First-principles data

| Compound | Symmetry | Case | Theory | Remark | Maximum zone-center phonon frequency (no LO-TO splitting) [cm⁻¹] | experiment |
|---|---|---|---|---|---|---|
| Bi2K5Cs | No. 156 | - | DFT (r2SCAN) | without LO-TO splitting | 120 | - |
| SnAl7Ba2 | No. 115 | - | DFT (PBEsol) | without LO-TO splitting | 347 | - |
| SrPt3Al2 | P6/mmm | - | PET-MAD-S 1.6 (machine-learned potential) | without LO-TO splitting | 378 | - |
| AlCoIrZr | No. 216 | (001) biaxial strain, ε = +2.4% | DFT (PBEsol) | without LO-TO splitting | 305 | - |
| SnIn2CuAu2 | No. 160 | - | PET-MAD-S 1.6 (machine-learned potential) | without LO-TO splitting | 169 | - |
| Ag3Pd2Mg | No. 191 | - | hybrid DFT (HSE06) | without LO-TO splitting | 274 | - |
| K2Cs2OAt2 | No. 139 | fixed Cs2Rb2OAt2 cell | DFT (r2SCAN) | without LO-TO splitting | 277 | - |
| CsRb2As | Fm-3m | - | PET-OMat-S (machine-learned potential) | without LO-TO splitting | 79 | - |
| cubic Y2O3 | - | - | DFT (r2SCAN) | without LO-TO splitting | 592 | highest zone-centre phonon = 592 cm⁻¹ (powder, Raman) |
| CoB | No. 62 | (010) biaxial strain, ε = -3% | MACE-MPA-0 (machine-learned potential) | without LO-TO splitting | 686 | - |
| Sn3SiGe4 | No. 8 | pressure: 1 GPa | DFT (r2SCAN) | without LO-TO splitting | 350 | - |
| rhombohedral perovskite AlLaO3 | - | +2% axial strain in the [11-20] direction | DFT (r2SCAN) | without LO-TO splitting | 757 | - |
| InRu3Ta2 | No. 123 | - | hybrid DFT (HSE06) | without LO-TO splitting | 219 | - |
| GaInLi2Se2Te2 | No. 5 | - | DFT (PBEsol) | without LO-TO splitting | 347 | - |
| Be2BaSb2 | No. 139 | - | MACE-MPA-0 (machine-learned potential) | without LO-TO splitting | 439 | - |
| RbNa2PS4 | No. 121 | - | DFT (PBEsol) | without LO-TO splitting | 531 | - |